{"formula": "Cl6MnNiRb2", "sg": "P4/mmm", "xc": "r²SCAN+U+rVV10", "density [g/cm³]": 3.46, "energy above competing phases [meV/atom]": 19}
{"formula": "CuNa2O4P", "sg": "Pc", "xc": "r²SCAN", "density [g/cm³]": 3.39, "energy above competing phases [meV/atom]": 89, "cohesive energy [eV/atom]": 4.57}
{"formula": "KS2Tm", "sg": "R-3m", "xc": "HSE06", "formation energy [eV per atom]": -2.08}
{"formula": "BaHIrP", "sg": "P4/nmm", "xc": "r²SCAN", "volume [Å³ per atom]": 19.1}
{"formula": "BaHgO2", "sg": "P63/mmc", "xc": "DD-r²SCANH with spin-orbit coupling", "excess of the least direct gap over the band gap by DD-r2SCANH [eV]": 0.23}
{"formula": "B4N3Nb3Ta2", "sg": "P-6m2", "xc": "r²SCAN", "calculated band gap [eV]": 0.00}
{"formula": "CuLi5S3", "sg": "P3m1", "xc": "HSE06", "volume [Å³ per atom]": 14.9}
{"formula": "KNZn", "sg": "Cmcm", "xc": "r²SCAN", "formation energy [eV per atom]": -0.07}
{"formula": "H5IO2", "sg": "Cm", "xc": "r²SCAN+rVV10", "net magnetic moment [μB per atom]": 0.00}
{"formula": "lanthanum lutetium oxide (LaLuO3)", "sg": "R-3c", "xc": "HSE06", "volume [Å³ per atom]": 14.8}
{"formula": "LiSn", "sg": "Pm-3m", "xc": "r²SCAN", "density [g/cm³]": 5.20, "energy above competing phases [meV/atom]": 27, "cohesive energy [eV/atom]": 2.72, "states at Fermi level [per eV per atom]": 0.30}
{"formula": "BaLi2O8W2", "sg": "P-3", "xc": "r²SCAN", "formation energy [eV per atom]": -2.59}
{"formula": "AcSCl", "sg": "R-3m", "xc": "HSE06", "calculated band gap [eV]": 4.35}
{"formula": "magnetite (iron(II,III) oxide)", "sg": "Fd-3m", "xc": "PBE", "largest atomic moment [μB]": 3.40, "magnetisation [T]": 0.63, "size of the spin polarisation at Fermi level [%]": 100, "lead of parallel spins over the best other order [meV per magnetic atom]": -424, "measured": "ordered moment = 3.82 μB (for Fe, A site, polarized neutron diffraction), saturation magnetisation = 0.603 T (magnetite, 298 K)"}
{"formula": "Ca3O7Ti2", "sg": "I4/mmm", "xc": "r²SCAN", "calculated band gap [eV]": 2.30, "measured": "Ca3O7Ti2 (Cmc21): band gap = 3.94 eV (single crystal, 300 K, optical absorption)"}
{"formula": "Ca3N7P3", "sg": "P2/c", "case": "gap: G0W0, wavelength: 589, thickness: 500", "xc": "r²SCAN", "calculated Kane energy of the transition across the least direct gap [eV]": 0.45}
{"formula": "AgLi2Sn", "sg": "Fm-3m", "xc": "the RPA on formation and cohesion (on r²SCAN's orbitals)", "cohesive energy by the RPA [eV per atom]": 2.51}
{"formula": "Mg4Se3Te", "sg": "P6_3mc", "xc": "r²SCANh", "calculated least direct gap [eV]": 3.66, "calculated band gap with spin-orbit coupling [eV]": 3.48, "density [g/cm³]": 3.43, "energy above competing phases [meV/atom]": 11}
{"formula": "Te5TiTl3", "sg": "P6_3/mcm", "xc": "r²SCAN+rVV10", "formation energy [eV per atom]": -0.40}
{"formula": "CaFeO5V", "sg": "P2_12_12_1", "xc": "r²SCAN", "volume [Å³ per atom]": 12.4}
{"formula": "Au2Ga6Pd", "sg": "I4/mmm", "xc": "r²SCAN", "bulk modulus [GPa]": 84}
{"formula": "MnO2Sr", "sg": "P2_1/c", "xc": "r²SCAN+U", "formation energy [eV per atom]": -2.47}
{"formula": "cubic lead hafnate", "sg": "Pm-3m", "xc": "DD-r²SCANH with spin-orbit coupling", "excess of the least direct gap over the band gap by DD-r2SCANH [eV]": 0.00}
{"formula": "AsCsHg", "sg": "P4/nmm", "xc": "r²SCAN+rVV10", "volume [Å³ per atom]": 31.5}